r2SCAN+D3(BJ) run on LaCl (R-3m) (remark: doubtful: two programs disagree under rev-vdW-DF2) finished: unit-cell edge length c = 27.70 Å [observed: a = 4.103, c = 27.596 Å (ZrBr type, single crystal, X-ray diffraction)]
DFT (PBEsol) run on Cd2LaKO4 (P4/mmm), uniaxially strained by +0.5% along [100] finished: unit-cell edge length c = 6.944 Å, ρ = 6.036 g/cm³, mean nearest-neighbour distance = 2.320 Å, shortest bond length from Cd to its first coordination sphere = 2.165 Å, largest Cd–ligand distance in the first coordination shell = 2.182 Å, strain averaged over the two transverse directions = -0.164 %
DFT (PBE) run on Al2CoAg (R3m) (remark: doubtful) finished: unit-cell edge length c = 25.81 Å
DFT (PBEsol) run on CaAgGaSb2 (P3m1), +1% biaxial strain in the (10-10) plane finished: unit-cell edge length c = 7.434 Å, ρ = 5.812 g/cm³, mean nearest-neighbour distance = 2.802 Å, shortest bond length from Ga to its first coordination sphere = 2.691 Å, largest Ga–ligand distance in the first coordination shell = 2.814 Å, strain perpendicular to the (10-10) plane = -1.126 %
DFT (PBE) run on Si2CGe (P3m1), -2% biaxial strain in the (10-10) plane finished: unit-cell edge length c = 5.860 Å, ρ = 3.842 g/cm³, mean nearest-neighbour distance = 2.031 Å, shortest bond length from Si to its first coordination sphere = 1.902 Å, largest Si–ligand distance in the first coordination shell = 2.092 Å, strain perpendicular to the (10-10) plane = 1.846 %
DFT (PBE) run on hP12-WB2 (P6_3/mmc), -0.5% isotropic strain within the (10-10) plane finished: unit-cell edge length c = 13.99 Å, ρ = 12.38 g/cm³, mean nearest-neighbour distance = 1.936 Å, shortest bond length from B to its first coordination sphere = 1.738 Å, largest B–ligand distance in the first coordination shell = 1.859 Å, strain perpendicular to the (10-10) plane = 0.272 % [observed: unstrained WB2 (P63/mmc): a = 2.986, c = 13.887 Å (polycrystal, Guinier X-ray powder diffraction); unstrained WB2 (hexagonal): density 12.75 g/cm³]
PBE+D3(BJ) run on GeSe2 (P4_2/nmc) (remark: doubtful) finished: unit-cell edge length c = 10.98 Å
DFT (PBEsol) run on HgZn3S4 (P3m1), -1% biaxial strain in the (10-10) plane finished: unit-cell edge length c = 12.70 Å, ρ = 5.327 g/cm³, mean nearest-neighbour distance = 2.333 Å, shortest bond length from Hg to its first coordination sphere = 2.485 Å, largest Hg–ligand distance in the first coordination shell = 2.497 Å, strain perpendicular to the (10-10) plane = 0.979 %